DFT results

## Cu2CdGeSe2S2 (C2)
DFT-r2SCAN results
maximum phonon wavenumber: 368 cm⁻¹
highest LO phonon frequency at Γ: 368 cm⁻¹
average phonon frequency ⟨ω⟩: 171 cm⁻¹
Debye temperature from the mean phonon frequency: 327 K
maximum phonon gap: 38 cm⁻¹
energy of zero-point lattice vibrations: 31.7 meV per atom

## apatite-type Ba5V3O12F
DFT-r2SCAN results
maximum phonon wavenumber: 895 cm⁻¹
highest LO phonon frequency at Γ: 895 cm⁻¹
average phonon frequency ⟨ω⟩: 322 cm⁻¹
Debye temperature from the mean phonon frequency: 618 K
maximum phonon gap: 367 cm⁻¹
energy of zero-point lattice vibrations: 59.9 meV per atom

## B2AsP (I-42d)
DFT-r2SCAN results
maximum phonon wavenumber: 793 cm⁻¹
highest LO phonon frequency at Γ: 793 cm⁻¹
average phonon frequency ⟨ω⟩: 495 cm⁻¹
Debye temperature from the mean phonon frequency: 949 K
maximum phonon gap: 162 cm⁻¹
energy of zero-point lattice vibrations: 92.0 meV per atom

## Ba4Ga6O12S (I-43m)
DFT-r2SCAN results
maximum phonon wavenumber: 832 cm⁻¹
average phonon frequency ⟨ω⟩: 314 cm⁻¹
Debye temperature from the mean phonon frequency: 602 K
maximum phonon gap: 161 cm⁻¹
energy of zero-point lattice vibrations: 58.3 meV per atom
specific heat at constant volume at 298 K: 0.384 J/(g K)

## CaZn(TeO3)2 (C2/c)
r2SCAN+rVV10 results
maximum phonon wavenumber: 815 cm⁻¹
highest LO phonon frequency at Γ: 812 cm⁻¹
average phonon frequency ⟨ω⟩: 322 cm⁻¹
Debye temperature from the mean phonon frequency: 619 K
maximum phonon gap: 212 cm⁻¹
energy of zero-point lattice vibrations: 60.0 meV per atom

## Li2CeBr6 (P-31m)
r2SCAN+rVV10 results
maximum phonon wavenumber: 279 cm⁻¹
highest LO phonon frequency at Γ: 278 cm⁻¹
average phonon frequency ⟨ω⟩: 126 cm⁻¹
Debye temperature from the mean phonon frequency: 242 K
maximum phonon gap: 30 cm⁻¹
energy of zero-point lattice vibrations: 23.4 meV per atom

## Tb6OsI10 (P-1)
r2SCAN+rVV10 results
remark: may be too low, without LO-TO splitting
maximum phonon wavenumber: 189 cm⁻¹

## ZnSeO3·H2O (P21/c)
r2SCAN+rVV10 results
maximum phonon wavenumber: 3575 cm⁻¹
highest LO phonon frequency at Γ: 3575 cm⁻¹
average phonon frequency ⟨ω⟩: 689 cm⁻¹
Debye temperature from the mean phonon frequency: 1321 K
maximum phonon gap: 1792 cm⁻¹
energy of zero-point lattice vibrations: 128.1 meV per atom

## Cu3Mo2O10 (P21/c)
DFT-r2SCAN results
remark: has imaginary modes; may be too low, without LO-TO splitting
maximum phonon wavenumber: 983 cm⁻¹

## RbCuCl3 (rubidium copper trichloride) (P63/mmc)
r2SCAN+rVV10 results
remark: has imaginary modes; may be too low, without LO-TO splitting
maximum phonon wavenumber: 268 cm⁻¹

## 2H-tungsten diselenide (P63/mmc)
r2SCAN+rVV10 results
maximum phonon wavenumber: 310 cm⁻¹
average phonon frequency ⟨ω⟩: 190 cm⁻¹
Debye temperature from the mean phonon frequency: 364 K
maximum phonon gap: 35 cm⁻¹
energy of zero-point lattice vibrations: 35.3 meV per atom
specific heat at constant volume at 298 K: 0.203 J/(g K)
experimental value: Debye temperature 235 K (polycrystal, calorimetric, relaxation calorimetry)

## Fe3Co (P4/mmm)
DFT-r2SCAN results
maximum phonon wavenumber: 326 cm⁻¹
average phonon frequency ⟨ω⟩: 234 cm⁻¹
Debye temperature from the mean phonon frequency: 448 K
maximum phonon gap: 0 cm⁻¹
energy of zero-point lattice vibrations: 43.5 meV per atom
specific heat at constant volume at 298 K: 0.395 J/(g K)

## maleevite (BaSi2B2O8)
DFT-r2SCAN results
maximum phonon wavenumber: 1218 cm⁻¹
highest LO phonon frequency at Γ: 1218 cm⁻¹
average phonon frequency ⟨ω⟩: 569 cm⁻¹
Debye temperature from the mean phonon frequency: 1092 K
maximum phonon gap: 32 cm⁻¹
energy of zero-point lattice vibrations: 105.8 meV per atom

## La2O2Te (I4/mmm)
DFT-r2SCAN results
maximum phonon wavenumber: 522 cm⁻¹
highest LO phonon frequency at Γ: 522 cm⁻¹
average phonon frequency ⟨ω⟩: 214 cm⁻¹
Debye temperature from the mean phonon frequency: 411 K
maximum phonon gap: 66 cm⁻¹
energy of zero-point lattice vibrations: 39.9 meV per atom

## Mg3Al14O24 (Cm)
DFT-r2SCAN results
maximum phonon wavenumber: 920 cm⁻¹
highest LO phonon frequency at Γ: 920 cm⁻¹
average phonon frequency ⟨ω⟩: 485 cm⁻¹
Debye temperature from the mean phonon frequency: 931 K
maximum phonon gap: 0 cm⁻¹
energy of zero-point lattice vibrations: 90.2 meV per atom

## Ca2PdF6 (Cmce)
DFT-r2SCAN results
maximum phonon wavenumber: 576 cm⁻¹
highest LO phonon frequency at Γ: 576 cm⁻¹
average phonon frequency ⟨ω⟩: 263 cm⁻¹
Debye temperature from the mean phonon frequency: 504 K
maximum phonon gap: 47 cm⁻¹
energy of zero-point lattice vibrations: 48.9 meV per atom

## Ba2SnTe3 (P-3m1)
r2SCAN+rVV10 results
maximum phonon wavenumber: 144 cm⁻¹
highest LO phonon frequency at Γ: 144 cm⁻¹
average phonon frequency ⟨ω⟩: 78 cm⁻¹
Debye temperature from the mean phonon frequency: 149 K
maximum phonon gap: 0 cm⁻¹
energy of zero-point lattice vibrations: 14.5 meV per atom

## 3R-molybdenum sulfide selenide
r2SCAN+rVV10 results
maximum phonon wavenumber: 442 cm⁻¹
average phonon frequency ⟨ω⟩: 249 cm⁻¹
Debye temperature from the mean phonon frequency: 477 K
maximum phonon gap: 41 cm⁻¹
energy of zero-point lattice vibrations: 46.2 meV per atom
specific heat at constant volume at 298 K: 0.317 J/(g K)

## ZnC4O4·2H2O (C2/c)
DFT-r2SCAN results
maximum phonon wavenumber: 3565 cm⁻¹
highest LO phonon frequency at Γ: 3565 cm⁻¹
average phonon frequency ⟨ω⟩: 874 cm⁻¹
Debye temperature from the mean phonon frequency: 1677 K
maximum phonon gap: 1158 cm⁻¹
energy of zero-point lattice vibrations: 162.6 meV per atom

## Zn3P2S8 (P-4n2)
DFT-r2SCAN results
maximum phonon wavenumber: 629 cm⁻¹
highest LO phonon frequency at Γ: 629 cm⁻¹
average phonon frequency ⟨ω⟩: 256 cm⁻¹
Debye temperature from the mean phonon frequency: 491 K
maximum phonon gap: 51 cm⁻¹
energy of zero-point lattice vibrations: 47.6 meV per atom

## LiCaMgSiN3 (C2/m)
DFT-r2SCAN results
maximum phonon wavenumber: 990 cm⁻¹
highest LO phonon frequency at Γ: 983 cm⁻¹

## Ni2NbBO6 (Pnma)
r2SCAN+U results
maximum phonon wavenumber: 1102 cm⁻¹
highest LO phonon frequency at Γ: 1102 cm⁻¹
average phonon frequency ⟨ω⟩: 450 cm⁻¹
Debye temperature from the mean phonon frequency: 864 K
maximum phonon gap: 60 cm⁻¹
energy of zero-point lattice vibrations: 83.7 meV per atom

## Sr2Ag(BO3)2 (C2/m)
DFT-r2SCAN results
remark: may be too low, without LO-TO splitting
maximum phonon wavenumber: 1386 cm⁻¹

## Ni20Ga3B6 (Fm-3m)
DFT-r2SCAN results
maximum phonon wavenumber: 579 cm⁻¹
average phonon frequency ⟨ω⟩: 274 cm⁻¹
Debye temperature from the mean phonon frequency: 525 K
maximum phonon gap: 166 cm⁻¹
energy of zero-point lattice vibrations: 50.9 meV per atom
specific heat at constant volume at 298 K: 0.424 J/(g K)